DFT results

compound & space group & case & theory & remark & average volume per atom [Å^3/atom] & measured \\
\hline
ScInS$_2$ & R3m & at 2 GPa & DFT-r2SCAN & - & 21.9 & - \\
MnAsSiO & Pmma & - & PET-OMat-S (machine-learned potential) & not the ground state; doubtful: it relaxed to a cell whose proportions differ from the given one's by over 8% & 15.7 & - \\
NiAu$_2$ & Cmmm & Amm2 order & MACE-MPA-0 (machine-learned potential) & - & 15.8 & - \\
CSe$_2$ & P4$_2$/mnm & - & HSE06+D3 & - & 35.7 & - \\
Ti$_2$Ir$_7$ & Fmmm & - & DFT-PBEsol & - & 15.0 & - \\
In$_4$SiO$_8$ & C2/m & - & DFT-PBEsol & - & 13.0 & - \\
BaGe$_3$O$_4$ & P$\bar{6}$2c & - & WC & - & 16.6 & - \\
C$_7$BrF$_4$N & Pna2$_1$ & at 3 GPa & r²SCAN+D3(BJ)+SOC & - & 12.0 & C7BrF4N (Pna21) at ambient pressure: volume 14.34 Å³/atom (180 K, diffraction) \\
MoHf$_2$Se$_3$Te$_3$ & P3m1 & - & r²SCAN+rVV10 & - & 26.2 & - \\
MoAl$_4$ & I4/m & - & DFT-r2SCAN & - & 15.1 & - \\
Ge$_5$Si$_8$C & R3m & -1% biaxial strain in the (0001) plane & DFT-PBEsol & - & 19.3 & - \\
Mg3TaS4 & Cmmm & - & DFT-r2SCAN & - & 16.9 & - \\
ScNiGa & P$\bar{6}$2m & - & DFT-r2SCAN & - & 15.4 & - \\
tetragonal Ag2 Be1 F4 & I$\bar{4}$2m & - & PET-MAD-S 1.6 (machine-learned potential) & - & 13.6 & - \\
Li3VO4 & P2/c & -3% uniaxial strain along [010] & DFT-r2SCAN & - & 8.2 & unstrained Li3VO4 (Pmn21): volume 10.65 Å³/atom (diffraction) \\
ordered Sc$_{0.4}$In$_{0.2}$Ga$_{0.4}$N & P$\bar{1}$ & P-1 order with 44% unlike pairs & DFT-PBEsol & - & 10.8 & - \\
ordered Cs$_{0.5}$Rb$_{0.5}$CaBi & P4mm & - & DFT-PBEsol & - & 42.8 & - \\
Zr8SiC3 & R-3m & at 8 GPa & DFT-r2SCAN & - & 17.7 & - \\
UFeGa$_5$ & P4/mmm & +1% uniaxial strain along [110] & SevenNet-0 (machine-learned potential) & - & 17.4 & - \\
r-BN & R3m & at 1.5 GPa & rVV10 & - & 8.8 & BN (F-43m) at ambient pressure: volume 5.91 Å³/atom (diffraction) \\
CdHg3Te4 & I-42m & +1% biaxial strain in the (100) plane & HISS+SOC & - & 34.6 & - \\
RuO4 & C2/c & +2% biaxial strain in the (001) plane & r²SCAN+D3(BJ) & - & 15.0 & - \\
HfWSe$_4$ & P2/m & +2.25% biaxial strain in the (001) plane & rVV10 & - & 23.9 & - \\
Cd$_3$Hg$_3$SSe$_5$ & P3m1 & - & Stillinger-Weber (force field) & - & 27.4 & - \\